Calculated properties

BeAg2SiTe4 in #82
functional: DFT (LDA)
reciprocal of the direction-averaged inverse hole effective mass: 0.201 m0

InSb3N2As2 in #156
functional: DFT-r2SCAN
remark: doubtful
unit-cell parameter c: 18.88 Å

ordered Rb0.5Na0.5AlSi in #99
functional: DFT-HSE06
calculated band gap: 0.00 eV

Zr2CoAl8 in #123
functional: DFT-r2SCAN
ρ(300 K): 14.5 μΩ cm

HfTiPd6Zn4 in I4/mmm
functional: DFT (LDA)
DOS near E_F (about ±0.4 eV): 0.537 states/eV per atom

ordered AuTlI1.5Br2.5 in #1
functional: r2SCAN+rVV10
remark: without LO-TO splitting
top zone-centre optical mode: 239 cm^-1

Ba2AuCu in Fm-3m
functional: AM05
DOS near E_F (about ±0.2 eV): 0.917 states/eV per atom
G_VRH: 14.44 GPa
Hill-averaged Young's modulus: 37.45 GPa
C11: 50.86 GPa
C12: 20.61 GPa
C44: 14.00 GPa

HfCoGe2 in #129, (110)-plane biaxial strain: +1.5%
functional: DFT-HSE06
calculated band gap: 0.00 eV

half-Heusler GdPdSb
functional: PET-OMat-S (machine-learned potential)
average volume per atom: 24.5 Å³/atom

BaS2 in #71
functional: GAM
average volume per atom: 31.7 Å³/atom
measured: BaS2 (C2/c): volume 29.04 Å³/atom (diffraction)

Si4CGe3 in Amm2
functional: BLYP
calculated band gap: 0.00 eV

CaPdZnGa2 in #119
functional: DFT-PBEsol
formation energy: -0.53 eV per atom

ordered SnS0.5Se0.25Te0.25 in #160
functional: DFT-PBEsol
calculated band gap: 0.00 eV

KNa2Au3SbP in #160
functional: revPBE0
KNa2Au3P2–KNa2Au3Sb2 mixing energy (R-3m endmembers as reference): 8.259 meV atom⁻¹

ordered ZrS1.75Te0.25 in #160
functional: DFT-r2SCAN
m_e*: 0.28 m0

MgRuIrGa in #216
functional: DFT-HSE06
calculated band gap: 0.00 eV

Zr2NbMoC3 in R3m
functional: DFT (LDA)
DOS near E_F (about ±0.2 eV): 0.500 states/eV per atom

ordered Zr0.5Ti0.5TaMo3 in #38
functional: DFT (LDA)
DOS near E_F (about ±0.4 eV): 0.870 states/eV per atom

NiPd3Co4 in #21
functional: DFT-r2SCAN
wavenumber of the lowest-lying optical phonon at the Brillouin zone centre (negative if imaginary): 71.66 cm^-1

GeSSe in I212121
functional: DFT-r2SCAN
formation energy: -0.36 eV per atom

ordered Cs0.75K0.25I in #65
functional: PET-MAD-S 1.6 (machine-learned potential)
bulk elastic modulus: 9 GPa

In3GaB2P6 in P3m1
functional: WC
remark: doubtful: it includes the strain energy of another functional's geometry
formation energy: 0.03 eV per atom

AgCu2Sn4 in #166
functional: DFT-r2SCAN
average volume per atom: 21.4 Å³/atom

ordered Ge0.75Sn0.25S0.75Se0.25 in #160
functional: DFT-HSE06
remark: doubtful: it relaxed to a cell whose proportions differ from the given one's by over 8%
average volume per atom: 22.7 Å³/atom